Simulation summary

sidorenkite (MnNa₃CPO₇), uniaxial strain ε = -2% along [001] / PBE+U / largest on-site spin moment 4.633 μB
Nb₂CaBaO₆ in P4/mmm, No. 123, -4.5% biaxial strain parallel to (001), zero out-of-plane strain / PET-OMat-S (machine-learned potential) / E_strained − E_unstrained 83.81 meV per atom / ⟨σ∥⟩ (tension positive) -24.67 GPa
RuHfSr₂O₆ in I4/m, No. 87 / DFT-HSE06 / largest on-site spin moment 1.496 μB
Ti2Ta3Nb3C4 in P3m1, -1.5% uniaxial strain along [0001] / DFT-r2SCAN / cell volume per atom 13.6 Å³/atom
NbVO₄ in Cm, No. 8 / DFT-PBEsol / unit cell dimension a 12.26 Å / cell length b 3.897 Å / cell length c 6.542 Å / density ρ 4.619 g/cm3 / average nearest-neighbor distance ⟨dNN⟩ 1.884 Å / lattice angle β of the conventional cell 107.0 °
lanthanum lutetium oxide in P2₁/m, No. 11 / DFT-PBE / calculated Eg (direct) 4.029 eV [experiment: LaLuO3 (Pnma): optical gap 5.6 eV (at an unstated temperature, on a single crystal)]
Al2AsP in P-4m2, +3% uniaxial strain along [001], other dimensions held / DFT (LDA) / average nearest-neighbor distance ⟨dNN⟩ 2.406 Å / shortest center-to-vertex distance in the P coordination polyhedron 2.392 Å / maximum first-shell P–neighbour separation r_max 2.392 Å
In₄PO₄I in C2/m, No. 12 / MACE-MPA-0 (machine-learned potential) / isotropic shear modulus μ (Hill approximation) 21.59 GPa / isotropic Young's modulus in the Voigt–Reuss–Hill (VRH) scheme 58.36 GPa / νH 0.352 / longitudinal wave velocity of the polycrystalline aggregate 4.043 km/s / speed of sound (shear waves, polycrystal) 1.933 km/s / Debye temperature (elastic) 240.1 K
Te₂Nb₂O₉ in Fdd2, No. 43 / DFT-PBEsol (remark: doubtful) / harmonic average of the effective mass of holes over crystal directions 1.468 m₀
In3P2As in Cm, Cm order with 44% unlike pairs / HSE06@PBE / calculated band-gap energy 0.89 eV
Zn₅Ce in P6/mmm, No. 191, ε_biax = +2.4% in the (112̄0) plane / DFT (LDA) (remark: doubtful) / mean density of states in a window of roughly ±0.2 eV centred on EF 1.231 states/eV per atom / spin polarisation in the vicinity of the Fermi level 56.15 %
In₂BP₂As in I4̄m2, No. 119 / MACE-MPA-0 (machine-learned potential) / wavenumber of the lowest-lying optical phonon at the Brillouin zone centre (negative if imaginary) 40.18 cm-1
cubic perovskite KNiF3 in Pm-3m / PBE0 (remark: not the ground state) / calculated band-gap energy 6.01 eV [experiment: band gap 6.2 eV (cubic perovskite, approximate value)]
Sn₂Cu₃Ag₃ in Pmm2, No. 25, +2% biaxial strain parallel to (001), zero out-of-plane strain / DFT-r2SCAN / average nearest-neighbor distance ⟨dNN⟩ 2.774 Å / shortest center-to-vertex distance in the Sn coordination polyhedron 2.797 Å / maximum first-shell Sn–neighbour separation r_max 3.142 Å
NbZrHf₂O₈ in Pmm2, No. 25, ε_biax = -2% in the (001) plane / DFT-PBEsol (remark: doubtful) / E_strained − E_unstrained 17.31 meV per atom
PbGe3Si2N8 in C2 / PET-MAD-S 1.6 (machine-learned potential) / wavenumber of the lowest-lying optical phonon at the Brillouin zone centre (negative if imaginary) 98.48 cm-1